First-principles data

1. Sr4PBiO [I4mm]: DFT (r2SCAN) (remark: without LO-TO splitting) ω_max(Γ) 320 cm⁻¹
2. Rb2ZrBr6 [Fm-3m], on the lattice of Rb2ZrCl6: hybrid DFT (HSE06) theoretical direct gap E_g,dir 3.738 eV
3. L12 NbRh3: DFT (PBEsol) average DOS within approximately ±0.4 eV of the Fermi level 0.609 states/eV per atom
4. tetragonal CdSn4Te5 [#139]: rMS-RPBEl average DOS within approximately ±0.2 eV of the Fermi level 0.129 states/eV per atom
5. rhombohedral SnSb3 [#166]: DFT (PBEsol) V/N 29.0 Å3/atom
6. orthorhombic Ga2Al2N3As [#35]: DFT (PBEsol) bulk modulus B 141 GPa
7. orthorhombic B5N3Sb2 [#44]: PET-MAD-S 1.6 (machine-learned potential) lowest optical-branch frequency at the BZ center (negative for an imaginary mode) 51.57 cm⁻¹
8. rhombohedral CoPtF6 [#148], under 3 GPa: PBEsol+DMFT max. long-lived d moment (PM state) 2.891 μB, maximum instantaneous local moment of a d shell 2.914 μB
9. rhombohedral PbHg2ZnS4 [#160]: PET-OMat-S (machine-learned potential) (remark: without LO-TO splitting) ω_max(Γ) 283 cm⁻¹
10. orthorhombic Zr2WGe2Si4 [#21]: BEEF-vdW average DOS within approximately ±0.2 eV of the Fermi level 0.261 states/eV per atom
11. orthorhombic zinc orthotitanate (Zn2TiO4) [#55], same cell size and shape as Zn2HfO4: DFT (r2SCAN) mean nearest-neighbour distance 1.960 Å, mean distance between the titanium site and the 6 closest atoms 2.044 Å
12. monoclinic In2GaAlP4 [#8], ε_biax = -3.6% in the (100) plane: DFT (PBEsol) (remark: without LO-TO splitting) ω_max(Γ) 436 cm⁻¹
13. Ga2Te3 [I41md], +1.5% biaxial strain in the (001) plane, other dimensions held: rev-vdW-DF2 theoretical direct gap E_g,dir 1.180 eV
14. tetragonal WRuAl2 [#139]: DFT (PBEsol) direction-averaged resistivity scaling figure of merit (ρ_0λ) 7.172 10⁻¹⁶ Ω m², ρ_0λ within the basal plane 6.930 10⁻¹⁶ Ω m², product of resistivity and electron mean free path along the c direction 7.708 10⁻¹⁶ Ω m², ν_H 0.364, aggregate compressional wave velocity V_P 5.446 km s⁻¹, transverse wave speed c_T in a polycrystalline solid 2.519 km s⁻¹
15. In2Ga3AlP6 [Pmm2]: DFT (PBEsol) (remark: doubtful) relative permittivity ε_r (electronic contribution, averaged over directions) 10.51, mean κ_lat (T = 300 K) 29.71 W/(m K), directionally averaged lattice thermal conductivity at 300 K without isotope scattering 30.19 W/(m K), long-wavelength refractive index n_∞ averaged over polarisation directions 3.242
16. Sn2Ge3Si3 [Amm2]: SevenNet-0 (machine-learned potential) enthalpy of formation 0.08 eV atom⁻¹
17. monoclinic indium disilicate (In2Si2O7) [#12], -2.4% strain along the [010] axis, no transverse cell relaxation: DFT (PBEsol) theoretical E_gap 3.09 eV
18. FePd2Pt [Fmmm]: DFT (r2SCAN) V/N 14.5 Å3/atom
19. ZnC2N2S2 [C2/m]: DFT (LDA) (remark: doubtful: it includes the strain energy of another functional's geometry) enthalpy of formation 0.04 eV atom⁻¹
20. monoclinic In3GaTe2SeS [#8]: DFT (LDA) V/N 30.1 Å3/atom
21. titanite-type CaSi2O5 [C2/c]: DFT (r2SCAN) mean radius of the first coordination shell around the silicon site 1.732 Å
22. Cd4HgS5 [R3m], at 8 GPa: DFT (r2SCAN) theoretical direct gap E_g,dir 1.133 eV
23. rutile-type silicon dioxide, under uniaxial strain of -1% in the [100] direction: DFT (PBEsol) (remark: without LO-TO splitting) ω_max(Γ) 932 cm⁻¹ [experiment: unstrained SiO2 (P42/mnm): highest zone-centre phonon 966.2 cm⁻¹ (Raman)]
24. tetragonal MgZn2O3 [#139], ε_biax = -1.6% in the (001) plane: hybrid DFT (HSE06) theoretical E_gap 3.35 eV [experiment: MgZn2O3 (alloy, P63mc): band gap 3.99 eV (film, optical transmission)]